Calculated properties

ordered InSe0.5S0.5 (P63mc, No. 186); DFT-LDA (remark: doubtful: it includes the strain energy of another functional's geometry); formation enthalpy -0.6 eV/atom
anti-CdI2-type Ti2O (P-3m1, No. 164), (10-10)-oriented surface, 5.2 Å thin film; DFT-LDA; density of states N(E) averaged over approximately EF ± 0.2 eV 1.577 states/eV per atom
ordered Ta0.5Nb0.5N (Imm2, No. 44); DFT (PBEsol); formation enthalpy -1.4 eV/atom
ordered Na0.5Li0.5Ta0.5Nb0.5O3 (R3, No. 146); SCAN (remark: doubtful: it includes the strain energy of another functional's geometry); formation enthalpy -2.9 eV/atom
zinc-blende ZnTe, (110)-oriented surface, 17.2 Å thin film; DFT (PBE); IP 5.1 eV [lab value: ionisation energy = 5.76 eV ((110) face)]
Pt3Te2 (I4/mmm); PBE+D3(BJ); volume 21 Å³ per atom
BN (P-6m2, No. 187); rVV10; second-order elastic constant C44 4.95 GPa
TaNbO5 (Pm, No. 6), zirconium substituting for tantalum, substituted fraction x = 1/4; revTPSS (remark: doubtful: it includes the strain energy of another functional's geometry); substitution energy 0.6 eV